Computed values

tetragonal LuNOV (space group P4/mmm, no. 123), +4.5% biaxial strain in the (001) plane, other dimensions held by HSE06 → mean distance to the nearest neighbour 2.240 Å, shortest distance from O to its first shell of neighbours 2.240 Å, longest distance from O to its first shell of neighbours 2.404 Å
rhombohedral Ag2Co2Cu3 (space group R3m, no. 160) by PBEsol → magnetic moment 0.47 μB/atom
tetragonal K2O4U (space group I4/mmm, no. 139), +1% biaxial strain in the (100) plane by optB86b-vdW → calculated smallest direct gap 2.076 eV
triclinic C8H16N2O8S2 (space group P-1, no. 2) by HSE06+D3 (remark: doubtful) → hole mass (harmonic mean over directions) 7.700 m_e
ThRhP (space group F-43m) by r2SCAN (remark: doubtful) → hole mass (harmonic mean over directions) 0.255 m_e
Mg6Si2NF (space group Fm-3m), -0.8% biaxial strain in the (111) plane by HSE06 → energy relative to the unstrained cell 1.029 meV/atom, mean in-plane stress, positive in tension -1.348 GPa
L12 PdCu3 (space group Pm-3m) by r2SCAN → volume 12.4 Å³/atom [lab value: volume = 12.56 Å³/atom (diffraction)]
PdS2O5 (space group C2/c), +2.4% biaxial strain in the (010) plane, other dimensions held by GW (G0W0 from PBEsol) → calculated smallest direct gap 2.616 eV